Computed values

DFT (r2SCAN) predicts that Ni2ZnB (space group Amm2) has a cell volume per atom of 10 Å3/atom. DFT (r2SCAN) predicts that ZnSi2P2 (space group I4_1/amd) has a cell volume per atom of 19 Å3/atom. r2SCAN+rVV10 predicts that NaLaTc2O6 (space group R-3) has a cell volume per atom of 12 Å3/atom. DFT (PBE) predicts that AlTaO4 (space group I4_1/amd) has a cell volume per atom of 11 Å3/atom. When AlTaO4 (C2/m) is measured, the volume is 11.73 Å³/atom (diffraction). HSEsol predicts that BaBi2O2F4 (space group I4/mmm) has a cell volume per atom of 16 Å3/atom. DFT (r2SCAN) predicts that ZrCo2CuB2 (space group Cmmm) has a cell volume per atom of 11 Å3/atom. DFT (r2SCAN) predicts that TiO2 (space group Fd-3m) has a cell volume per atom of 12 Å3/atom. As measured, TiO2 (P42/mnm) has a volume of 10.41 Å³/atom (diffraction). DFT (r2SCAN) predicts that Zr2Co2In (space group P4/mbm) (no spin) has a cell volume per atom of 17 Å3/atom. hybrid DFT (HSE06) gives CaY2HfO6 (space group Cmm2) a cell volume per atom of 15 Å3/atom. DFT (r2SCAN) gives UIrGe (space group P-62m) a cell volume per atom of 19 Å3/atom. DFT (PBE) gives FeCoSi (space group P-3m1) a cell volume per atom of 11 Å3/atom. DFT (PBE) predicts that MnP-type RuAs has a cell volume per atom of 15 Å3/atom. DFT (r2SCAN) predicts that PmRh4Bi (space group F-43m) has a cell volume per atom of 18 Å3/atom. DFT (r2SCAN) gives Sc2MgPt2 (space group P4/mbm) a cell volume per atom of 19 Å3/atom. DFT (PBE) predicts that Ag6Sn5Se8 (space group P3m1) has a cell volume per atom of 25 Å3/atom. DFT (r2SCAN) predicts that PuFe2Si2 (space group C2/m) has a cell volume per atom of 16 Å3/atom.